Computed values

At the DFT (r2SCAN) level, TaVNi6 in Cmmm (+3% uniaxial strain along [100], other dimensions held) (remark: without LO-TO splitting) shows a highest-frequency Γ mode without LO–TO splitting of 274 1/cm.
At the hybrid DFT (HSE06) level, Cu₂CdI₄ in No. 111 shows a computed Eg of 2.44 eV.
According to DFT (r2SCAN), ordered Ge₀.₅Si₀.₅HfSb in No. 115 has a volume of 20.3 A^3/atom.
According to rVV10, ZnAsS₃ in No. 12 (+1% biaxial strain in the (001) plane) has a computed Eg of 1.02 eV.
At the LDA (VWN) level, BaMgIn₃ in No. 119 shows a N(E) within ~0.2 eV of EF of 0.341 states/eV per atom.
According to PET-OMat-S (machine-learned potential), A15 W has a softest optical mode frequency at q = 0 (negative if unstable) of 98.76 1/cm.
According to SevenNet-l3i5 (machine-learned potential), KLaO₂ in No. 194 has a volume of 19.0 A^3/atom. Experimentally, KLaO2 (R-3m) has a volume of 18.49 Å³/atom (diffraction).
According to DFT (r2SCAN), Nb₂O₅ in No. 12 has a lattice parameter a of 8.343 Å, a b lattice parameter of 6.781 Å, a ρ of 3.629 g/cm³, a mean nearest-neighbor separation of 1.852 Å and a cell angle beta (conventional cell) of 128.4 °. Measurements on Nb2O5 (phase not stated) find a density of 4.47 g/cm³.
According to DFT (r2SCAN), Hf₄PdPt₃Ge₄ in No. 215 (on the lattice of Ti4PdPt3Ge4) (remark: without LO-TO splitting) has a highest-frequency Γ mode without LO–TO splitting of 253 1/cm.
According to vdW-DF-cx, LaPdCuGa in No. 160 has a N(E) within ~0.2 eV of EF of 0.691 states/eV per atom and an average vF of 4.289 10⁵ m/s.
At the hybrid DFT (HSE06) level, SrAl in Pm-3m (remark: doubtful) shows a N(E) within ~0.2 eV of EF of 0.418 states/eV per atom and an average vF of 9.269 10⁵ m/s.
At the DFT (r2SCAN) level, TiRhAu in C2/c shows an enthalpy of formation of -0.58 eV/atom.
At the DFT (LDA) level, Cu₂Au in No. 63 shows a computed Eg of 0.00 eV.
According to hybrid DFT (HSE06), Sr₃Al₂As₄ in No. 15 has a computed Eg of 1.81 eV.
According to hybrid DFT (HSE06), CdZnSSe in Cm has a computed smallest direct gap of 2.006 eV. Experimentally, Cd0.5Zn0.5S0.5Se0.5 (wurtzite, P63mc) has a band gap of 2.45 eV (film, 300 K, optical transmission).
According to r²SCAN+SOC, Ir₂PtZn₄ in No. 65 has a N(E) within ~0.2 eV of EF of 0.401 states/eV per atom.